DFT results

tetragonal TiNi₆Ge [P4/mmm] was studied in PET-OMat-S (machine-learned potential), where its shear modulus (Hill average) equals 89.46 GPa, its Young's modulus (Hill average) equals 232.1 GPa, its elastic constant C11 equals 274.7 GPa, its elastic constant C12 equals 150.3 GPa, its elastic constant C13 equals 149.9 GPa and its elastic constant C33 equals 269.0 GPa.

Sn2S2SeTe [P21/m] was studied in PET-OMat-S (machine-learned potential) (remark: doubtful: it relaxed to a cell whose proportions differ from the given one's by over 8%), where its lowest optical phonon at the zone centre (negative if imaginary) equals 31.25 cm⁻¹.

rhombohedral Ti₃PtS₈ [R3̄m] ((0001) plane strained biaxially by +3%) was studied in evGW@r2SCAN, where its calculated smallest direct gap equals 1.570 eV.

monoclinic Ag₂CdSiSe₃Te [Cm] was studied in r²SCAN, where its formation energy equals -0.37 eV per atom.

Within MACE-MPA-0 (machine-learned potential), monoclinic HfTaSi₄C₆ [Cm] is found to have a formation energy of 0.00 eV per atom.

Within rVV10, orthorhombic LaSc₂O₄ [Cmcm] is found to have a density of states within about 0.4 eV of the Fermi level of 0.296 states/eV per atom.

rhombohedral bismuth iron oxide [R3c] was studied in GAM (remark: not the ground state; doubtful), where its volume equals 14.0 Å³ per atom. Measurements on BiFeO3 (R3c) find a volume of 12.48 Å³/atom (diffraction).

Within GGA-PBEsol, HfMo3Se2Te6 [P3m1] is found to have a density of states within about 0.4 eV of the Fermi level of 0.241 states/eV per atom.